ordered MoS1.5Se0.5 in P2/m, 2D sheet, 2-layer-thick film by DFT (r2SCAN) => E_vac − E_CBM 4.48 eV
rutile VO2 in P42/mnm, (001) surface, 4.2 Å film by DFT (PBEsol) => average nearest-neighbor distance 1.800 Å, separation of the film's two opposite outermost atomic planes 2.708 Å, smallest interatomic separation 1.792 Å
GaInNSb in R3m by r²SCAN+D3(BJ) (remark: doubtful) => Fermi-surface average of vF 4.413 10⁵ m/s
Li2O in Fm-3m by DFT (PBEsol) => V/N 8.3 Å³/atom; vs experimental value: volume = 8.18 Å³/atom (diffraction)
In3NiPd in P3m1 by DFT (PBEsol) => density of states within about 0.2 eV of the Fermi energy 0.307 states/eV per atom, Hill-averaged shear modulus GH 49.51 GPa, E_VRH 129.1 GPa, c11 166.7 GPa, c12 86.29 GPa, c13 66.72 GPa
AgLi2Sn2 in I41/amd, (001) slab, film 14.9 angstroms in thickness by DFT (PBEsol) => surface formation energy 1.09 J m⁻²
Al6CoRh in P-6m2, Sn atom occupying an Al lattice site (next to 3 Rh), 1 of 24 replaced by DFT (PBEsol) => density of states within about 0.4 eV of the Fermi energy 0.270 states/eV per atom
ordered Cd0.8Hg0.2Te in Imm2 by MACE-MPA-0+D3(BJ) (machine-learned potential) => V/N 35.1 Å³/atom